First-principles data

Formula	Symmetry	Case	Theory	Result	experimental value
rock-salt ScS	-	-	r2SCAN+rVV10	crystal density 3.65 g/cm3; cohesive energy per atom 5.80 eV atom⁻¹; DOS at the Fermi level 0.503 per eV per atom	density = 3.66 g/cm³ (NaCl type, 298 K)
TaIn8S	P-3m1, no. 164	-	r2SCAN+rVV10	magnetization M 0.00 Bohr magnetons per atom	-
RbAgCu2F6	P4/nbm, no. 125	-	r2SCAN	crystal density 5.45 g/cm3; energy relative to the most stable decomposition products 19 meV atom⁻¹; cohesive energy per atom 3.63 eV atom⁻¹	-
SnH4	I41/a, no. 88	-	HSE06	calculated smallest direct gap 6.60 eV	-
Fe3Co	P4/mmm, no. 123	double counting: fixed, kelvin: 600	PBEsol+DMFT at 600 K with a fixed double counting	smaller of the magnetic-ion shares of the valence and conduction band edge states in DMFT, taken as 0 when no gap exists or a wide band sets it 0.0 %	-
Fr2TaOF5	Cmc21, no. 36	-	HSE06	calculated band gap E_g 6.76 eV	-
K3CoCl5	P4/mmm	-	r2SCAN+rVV10	volume per atom 23.8 Å³/atom	-
UON	F-43m, no. 216	-	HSE06	calculated smallest direct gap 1.29 eV	-
NbFeAs	P-62m, no. 189	-	PBE	crystal density 8.66 g/cm3; energy relative to the most stable decomposition products 101 meV atom⁻¹; cohesive energy per atom 5.38 eV atom⁻¹; DOS at the Fermi level 0.65 per eV per atom	-
Sr2SiS4	P21, no. 4	-	r2SCAN	calculated band gap E_g 3.52 eV	Sr2SiS4 (P21/m): optical gap = 4.35 eV (roughly, the onset of absorption, at an unstated temperature, by diffuse reflectance, on a powder)
Ba3Fe4CrO12	C2, no. 5	-	r2SCAN+U	volume per atom 16.3 Å³/atom	-
SrMgF4	Cmc21, no. 36	-	r2SCAN+rVV10	bulk modulus B 76 GPa	-
ScTi6Ge	P-6m2, no. 187	-	r2SCAN	E_form -0.09 eV atom⁻¹	-
BaCo4O8	C2/m, no. 12	-	r2SCAN	magnetization M 0.00 Bohr magnetons per atom	-
Cs3Ag3Bi2	R-3m, no. 166	gap: HSE06, wavelength: 589, thickness: 500	HSE06 (with PBE's spin-orbit coupling added)	calculated E_g^dir − E_g (with SOC) 0.34 eV	-
L21 SmAg2In	-	-	r2SCAN	volume per atom 21.7 Å³/atom	volume = 21.45 Å³/atom (diffraction)
YCoCl6	R3, no. 146	-	r2SCAN+rVV10	E_form -1.76 eV atom⁻¹	-
Zn3As2	P42/nmc, no. 137	-	HSE06	calculated band gap E_g 0.70 eV	Zn3As2 (tetragonal): band gap = 0.93 eV (300 K)
RbLu2TaO6	P21/m, no. 11	-	r2SCAN+rVV10	crystal density 8.89 g/cm3; energy relative to the most stable decomposition products 125 meV atom⁻¹; cohesive energy per atom 6.83 eV atom⁻¹	-
Li3LaAs2	P-3m1, no. 164	-	r2SCAN+rVV10	E_form -1.18 eV atom⁻¹	-
BaAg2TiSe4	Cc, no. 9	-	r2SCAN	crystal density 5.03 g/cm3; energy relative to the most stable decomposition products 21 meV atom⁻¹; cohesive energy per atom 3.95 eV atom⁻¹	-
KAlF4	P4/mbm, no. 127	-	r2SCAN	high-frequency dielectric constant ε_∞ (r2SCAN) 1.94	-
V2O3F	Cmcm	-	r2SCAN+U	magnetization M 0.00 Bohr magnetons per atom	-
LaHSe	P63/mmc, no. 194	-	PBE	magnetization M 0.00 Bohr magnetons per atom	-
YNi4In	F-43m	-	r2SCAN	E_form -0.36 eV atom⁻¹	-
Mn2OBr2	I-4m2, no. 119	-	r2SCAN+U	largest altermagnetic band splitting 0.52 eV; average altermagnetic (AM) splitting of opposite-spin bands 0.100 eV; energy of the lowest non-altermagnetic order relative to the lowest altermagnetic order 0.1 meV per magnetic atom	-
SrNiO3	C2/m, no. 12	-	r2SCAN+U	calculated smallest direct gap 2.02 eV	-
BaMgPb	P4/nmm, no. 129	-	r2SCAN	crystal density 5.97 g/cm3; energy relative to the most stable decomposition products -87 meV atom⁻¹; cohesive energy per atom 2.83 eV atom⁻¹; DOS at the Fermi level 0.08 per eV per atom	-
La2MgSi2	P4/mbm	-	r2SCAN	crystal density 4.66 g/cm3; energy relative to the most stable decomposition products -71 meV atom⁻¹; cohesive energy per atom 4.51 eV atom⁻¹; DOS at the Fermi level 0.37 per eV per atom	-
K4MgP2	R-3m, no. 166	-	r2SCAN	calculated smallest direct gap 1.01 eV	-
SrSO4·H2O	P32, no. 145	start: r²SCAN	GW (G0W0@r2SCAN)	calculated band gap E_g 9.45 eV	-
Cs3Rb3SeS2	P-62m	-	r2SCAN+rVV10	crystal density 3.92 g/cm3; energy relative to the most stable decomposition products 10 meV atom⁻¹; cohesive energy per atom 2.80 eV atom⁻¹	-